With DFT-PBE, we obtain for orthorhombic GeO4Sn (Pmmm) (remark: doubtful: it includes the strain energy of another functional's geometry) a formation energy of -1.54 eV per atom.
With DFT-PBEsol, we obtain for a neutral N vacancy defect (VN) (site 3 of 4) in monoclinic N3Sc2Y (C2/m) (pure-element reservoirs, 24-atom supercell) (remark: doubtful: it includes the strain energy of another functional's geometry) a formation energy of 3.51 eV.
Calculations on the (010) surface of HfWO4 (Cmmm) (10.4 Å film) with DFT (r2SCAN) yield a work function of 3.02 eV.
Calculations on a neutral K vacancy defect (VK) in monoclinic FeKSe2 (C2) (32-atom simulation cell) with DFT (r2SCAN) (remark: doubtful) yield a net spin moment of the cell of 0.094 μB and a largest spin moment on one atom of 3.304 μB.
Calculations on triclinic Fe3Ge2HfMn3Si4 (P1) with DFT-PBEsol (remark: not the ground state) yield a density of 7.869 g/cm³, a mean distance to the nearest neighbour of 2.416 Å, a lattice constant a of 4.878 Å, a lattice constant b of 4.897 Å, a lattice constant c of 7.800 Å and a mean distance from Ge to its 6 nearest neighbours of 2.497 Å.
Calculations on a neutral As interstitial (As(i)) in tetragonal AsCuSiZr (P4/nmm) (32-atom simulation cell) with DFT-PBEsol yield a density of states within about 0.4 eV of the Fermi level of 0.323 states/eV per atom.
Calculations on the (100) surface of RuIr (C2/m) (8.8 Å film) with revPBE yield a density of states within about 0.2 eV of the Fermi level of 1.214 states/eV per atom.
With DFT (r2SCAN), we obtain for a neutral Si vacancy defect (VSi) in monoclinic GePt4Si (C2/m) (24-atom simulation cell) a mean outward shift of the defect site's first shell of neighbours of -0.037 Å and a largest shift of a host atom of 0.053 Å.
Calculations on a Sb atom occupying a Se lattice site (SbSe) in trigonal NbS7SeTa3 (P3m1) (1 out of 4) with PBE+D3(BJ) yield a lattice constant a of 3.306 Å, a lattice constant c of 23.57 Å, a mean distance from the doped site to its 3 nearest neighbours of 2.957 Å and a change in volume per atom of -0.457 %.
Calculations on a sheet of Se3TeTiZr with r2SCAN+SOC yield a density of states within about 0.4 eV of the Fermi level of 0.208 states/eV per atom.
With DFT-PBEsol, we obtain for orthorhombic CHfSiTi(100) (Pmn2_1) (4.6 Å thick film) a density of states within about 0.2 eV of the Fermi level of 0.627 states/eV per atom.
With HSE06@PBE, we obtain for monoclinic GeSi3 (Cm) a calculated band gap of 1.11 eV.
Calculations on hexagonal Mo3S8Sn (P-6m2) with optB88-vdW yield a density of states within about 0.4 eV of the Fermi level of 0.093 states/eV per atom.
Calculations on a sheet of BiSbSeTe2 (C2/m) (2 layers) with PBE+D3(BJ) yield an ionization energy of 4.89 eV.
Calculations on a B atom occupying a Si lattice site (BSi) in α-cristobalite O2Si (P4_12_12) (25% B doping) with vdW-DF-C09 (remark: doubtful) yield a net spin moment of the cell of 0.005 μB and a largest spin moment on one atom of 0.003 μB.
With PET-OMAD-S (machine-learned potential), we obtain for tetragonal AgCuTi2 (P4mm) (remark: without LO-TO splitting) a highest zone-center phonon of 302 cm⁻¹.
With DFT (r2SCAN), we obtain for hcp Li(0001) (5.0 Å thick film) a work function of 3.43 eV. Experiment gives Li (Im-3m) a work function of 2.9 eV.
With DFT-PBE, we obtain for orthorhombic NbO8Sc2Ta(001) (Immm) (3.4 Å thick film) an electron affinity of 4.21 eV.
Calculations on monoclinic AgHf4In(100) (C2/m) (17.5 Å thick film) with rSCAN yield a work function of 3.95 eV.
Calculations on columbite-type O2Sn(010) (8.7 Å thick film) with DFT-PBE yield a mean distance to the nearest neighbour of 2.023 Å, a distance between the film's outermost nuclei of 7.605 Å and a shortest distance between two atoms of 1.997 Å.
With DFT-PBE, we obtain for orthorhombic B2FeNi(010) (Amm2) (4.4 Å thick film) a magnetic moment of 0.44 μB per atom.
Calculations on orthorhombic CoSiV(100) (Pnma) (8.9 Å thick film) with WC (remark: doubtful: it includes the strain energy of another functional's geometry) yield a surface energy of 3.56 J/m².
With DFT-PBE, we obtain for ZrRuNiSi2 (I-4m2) a lattice constant a of 3.837 Å and a lattice constant c of 9.981 Å.
Calculations on a sheet of 1T-HfSe2 (2L) with PBE+D3(BJ) yield a cleavage energy of 0.46 J/m².
Calculations on a sheet of monoclinic S3SeSn4 (Pm) (1L) with DFT-PBE yield an electron effective mass of 0.19 electron masses.
Calculations on wurtzite AlP(11-20) (P6_3mc) (15.5 Å thick film) with DFT-PBE yield a surface energy of 0.82 J/m².
With DFT-PBE, we obtain for a sheet of TaS2 a work function of 5.97 eV.
Calculations on Th2SeS5 (Pm) with HSEsol yield a calculated band gap of 2.56 eV.
Calculations on the (001) surface of Li2AgSn2 (I41/amd) (9.9 Å film) with PBE+D3(BJ) yield a density of states within about 0.2 eV of the Fermi level of 0.526 states/eV per atom.
With DFT-PBEsol, we obtain for BaTaSbO6 (P312) a lowest optical phonon at the zone centre (negative if imaginary) of 86.61 cm⁻¹, a mean electronic relative permittivity of 3.825, a long-wavelength refractive index (mean over directions) of 1.956 and a birefringence (extraordinary less ordinary index) of -0.249.
With PET-OMat-S (machine-learned potential), we obtain for monoclinic BrMnS2Sb(010) (C2/m) (3.8 Å thick film) a surface energy of 0.16 J/m².
With r2SCAN+rVV10, we obtain for tetragonal PdPtSi(100) (I-4m2) (12.1 Å thick film) a work function of 5.09 eV.